DFT results

According to r²SCAN, orthorhombic Hf3Ni2PtSn3 (Imm2) has a compression modulus of 142 GPa.

According to PBEsol+DMFT at 600 K, cubic LuCu3Mn4O12 (Im-3) has a magnetic-ion contribution to the states at the poorer edge of the DMFT gap (0 if there is no gap or a wide band sets it) of 0.0 % and a mean long-time local moment on manganese in dynamical mean-field theory of 2.7 μB.

At the HSE06 level, tetragonal MgZn2BeTe4 (I-4) shows a calculated smallest direct gap of 2.84 eV.

At the HSE06 level, orthorhombic Li3AgO2 (Ibam) shows a calculated E_gap of 2.77 eV.

According to HSE06, KVO3 (Pnma) has a calculated E_gap of 4.67 eV. In experiments on KVO3 (Pbcm), the band gap is 3.1 eV (powder, 295 K, diffuse reflectance).

According to r²SCAN+U, CrAsO4 (P-421m) has a calculated smallest direct gap of 1.83 eV.

At the diffusion Monte Carlo on cohesion (with LDA's fixed nodes) level, monoclinic Be6As3P (C2) shows an atomisation energy per atom calculated with diffusion QMC of 3.40 eV/atom.

At the r²SCAN+U level, triclinic Fe5Ti2O10 (P1) shows a formation energy of -2.16 eV/atom.

At the r²SCAN level, Lu2HfO5 (Cm) shows an average volume per atom of 12.8 Å^3/atom.

At the r²SCAN+U level, orthorhombic Ba2TiReO6 (Pmma) shows a net spin moment of 0.00 μB/atom.

According to r²SCAN+U+rVV10, orthorhombic FeCr2Cl6 (Pnnm) has a calculated smallest direct gap of 1.47 eV.

At the r²SCAN level, cubic LiV2O4 (Fd-3m) shows a ρ of 4.15 g/cm^3, a formation energy ΔEcp relative to the most competing phases of 12 meV per atom, a cohesive energy per atom of 5.80 eV/atom and a DOS at EF of 0.15 per eV per atom.